Computed values

With r²SCAN, we obtain for tetragonal NdPt2Ge2 (space group I4/mmm) (remark: doubtful: the cell isn't fully relaxed) a net magnetic moment of 0.70 μB per atom.
With r²SCAN, we obtain for Ru$_{2}$Mn$_{2}$ScLuGe$_{4}$ (space group C222, orthorhombic) a net magnetic moment of 0.59 μB per atom.
With PBEsol+SOC, we obtain for LaCmCl$_{6}$ (space group P-6, hexagonal) a net magnetic moment of 0.83 μB per atom.
With LDA, we obtain for L10 FeNi (space group P4/mmm, tetragonal) a net magnetic moment of 1.44 μB per atom. Measurements on FeNi (alloy, Fm-3m) find a saturation moment per atom of 1.64 μB (magnetic induction).
Calculations on FeMnTa$_{8}$P$_{2}$ (space group P4/m, tetragonal) (SL with (m, n) = (2, 2)) with GGA-PBEsol yield a net magnetic moment of 0.07 μB per atom.
With GGA-PBEsol, we obtain for Co$_{2}$IrW (space group Amm2, orthorhombic) a net magnetic moment of 0.16 μB per atom.
With GGA-PBEsol, we obtain for CuCeSi (space group P6$_{3}$/mmc, hexagonal) a net magnetic moment of 0.30 μB per atom. When CuCeSi (P63/mmc) is measured, the saturation moment per atom is 0.4 μB (powder, 4.2 K, magnetization to 35 T extrapolated to zero field).
With r²SCAN, we obtain for CoMnW$_{4}$Ti$_{2}$ (space group P2$_{1}$/m, monoclinic) (SL with (m, n) = (2, 2)) a net magnetic moment of 0.19 μB per atom.